[PET-OMAD-S (machine-learned potential)] La2Zn2PSbO2 (No. 99), +3% strain applied along the [100] axis: energy relative to the unstrained cell = 4.010 meV/atom, uniaxial stress, positive in tension = 2.230 GPa
[DFT-PBEsol] chalcopyrite-type ZnGeP2: volume = 19.7 Å³/atom; vs measured: volume 20.05 Å³/atom (diffraction)